Cr3B4 in Immm | r2SCAN | volume per atom 8 Å^3/atom; vs measured: volume = 8.20 Å³/atom (diffraction)
PuOF (plutonium(III) oxyfluoride) in P4/nmm | LDA+U | volume per atom 14 Å^3/atom
body-centered cubic gold | EAM (force field) | volume per atom 17 Å^3/atom; vs measured: Au (Fm-3m): volume = 16.96 Å³/atom (diffraction)
Ti$_{4}$C$_{2}$PSe in P-6m2 | r2SCAN | volume per atom 13 Å^3/atom
BaSrZn2O4 in Amm2 | rigid-ion Morse (force field) | volume per atom 15 Å^3/atom
Ca$_{2}$Cu$_{3}$AlSn$_{4}$ in P-4m2 | PBEsol | volume per atom 21 Å^3/atom
Zr$_{2}$FePtAs$_{2}$ in I-42d | r2SCAN | volume per atom 18 Å^3/atom
TiAlIr$_{2}$Co$_{4}$ in Pmm2 | PBEsol | volume per atom 12 Å^3/atom
Hf$_{3}$Mn$_{2}$Fe in P4/mmm | SevenNet-l3i5 (machine-learned potential) | volume per atom 16 Å^3/atom
Fr$_{3}$As in P6$_{3}$/mmc | PET-MAD-S 1.6 (machine-learned potential) | volume per atom 53 Å^3/atom
Al₂SeSTe in No. 9 | PBEsol | volume per atom 26 Å^3/atom
MgLaRu in P-62m | MACE-MPA-0 (machine-learned potential) | volume per atom 22 Å^3/atom
ZnPI in P2$_{1}$/m | MACE-MPA-0+D3(BJ) (machine-learned potential) | volume per atom 27 Å^3/atom
Sc$_{10}$Sb$_{3}$As$_{5}$Se$_{2}$ in Pm | r2SCAN | volume per atom 22 Å^3/atom
Pt$_{3}$Au in Pmmm | PBEsol | volume per atom 15 Å^3/atom
LaPtSiGe in Amm2 | HSE06 | volume per atom 20 Å^3/atom
Cs2PoI6 in Fm-3m | GAM | volume per atom 52 Å^3/atom; vs measured: volume = 45.52 Å³/atom (diffraction)
HfAu$_{5}$Zn$_{4}$ in P4/mmm | SevenNet-l3i5 (machine-learned potential) | volume per atom 17 Å^3/atom
Mg$_{3}$Ir$_{2}$RhIn$_{3}$ in P-62m | r²SCAN+SOC | volume per atom 18 Å^3/atom
Sn$_{2}$Te$_{5}$ in C2/m | PET-MAD-S 1.6 (machine-learned potential) | volume per atom 37 Å^3/atom
Os7Ru2As6 in R3 | r2SCAN | volume per atom 15 Å^3/atom
Mo2RuTe4 in P-1 | PET-OMAD-S (machine-learned potential) | volume per atom 24 Å^3/atom
NiSe (nickel(II) selenide) in P4$_{2}$/mnm | PET-OMat-S (machine-learned potential) | volume per atom 19 Å^3/atom; vs measured: NiSe (P63/mmc): volume = 15.51 Å³/atom (diffraction)
Co4Pt5Ni in P4/mmm | MACE-MPA-0 (machine-learned potential) | volume per atom 14 Å^3/atom